Calculated properties

- WTiV2O8 (space group Pm), +3.6% shear strain between [010] and [001]: RPBE DOS within ~0.4 eV of EF 0.370 states/eV per atom, spin polarization near EF 75.14 %, highest spin magnetic moment among all atomic sites 1.552 Bohr magnetons
- ScNbO4 (space group P-4m2), on the lattice of YNbO4: GGA-PBE orientationally averaged effective hole mass (harmonic average) 1.777 m0
- Sn5Ge5Si2 (space group Cm), +3.6% shear strain between [100] and [010]: GGA-PBE DOS within ~0.4 eV of EF 0.113 states/eV per atom, strain-induced change in total energy 4.150 meV atom⁻¹, tangential stress 1.301 GPa
- orthorhombic Ni₅AuSn₂ (space group Amm2), under uniaxial strain of -4.5% in the [010] direction: PBEsol+SOC DOS within ~0.2 eV of EF 0.540 states/eV per atom
- MgNb2O6 (space group P21212): GGA-PBEsol volume per atom 11 Å^3/atom; vs measured: MgNb2O6 (Pbcn): volume = 11.31 Å³/atom (diffraction)
- trigonal Na₂CuBr₃ (space group P3̄m1): HSE calculated energy band gap 3.2 eV
- trigonal TaNb₂P₃ (space group P3̄m1): MACE-MPA-0 (machine-learned potential) elastic stiffness constant C44 144.4 GPa, VRH Poisson's ratio 0.278, polycrystalline longitudinal sound velocity 5.631 km s⁻¹, transverse acoustic velocity vT in polycrystalline form 3.121 km s⁻¹, θD from elastic constants 418.9 K
- monoclinic Cu₂MnF₈ (space group P2₁/c): PBE+U E_f -2.1 eV atom⁻¹
- tetragonal ZnO (space group P4/mmm), (001) biaxial strain, ε = -2%: rev-vdW-DF2 (remark: doubtful) lattice parameter c 3.557 Å, strain along the (001) plane normal -0.372 %
- orthorhombic Ba₂SrTi₃O₉ (space group Amm2), (001) biaxial strain, ε = -0.8%: GGA-PBEsol (remark: doubtful: the cell may not be fully relaxed) ⟨dNN⟩ 2.066 Å, minimum first-shell distance around Ti 1.873 Å, longest Ti bond length in the first coordination shell 2.109 Å
- LiNbS3 (space group R-3), -0.75% uniaxial strain along [1-100]: GGA-PBEsol unit-cell parameter a 6.113 Å, lattice parameter c 17.37 Å, density ρ 3.458 g cm⁻³, ⟨dNN⟩ 2.366 Å, minimum first-shell distance around S 2.331 Å, longest S bond length in the first coordination shell 2.590 Å
- monoclinic TaNbO₅ (space group P2/m), strained +1.12% in shear between [010] and [100]: GGA-PBEsol ⟨dNN⟩ 1.926 Å, minimum first-shell distance around Nb 1.898 Å, longest Nb bond length in the first coordination shell 2.210 Å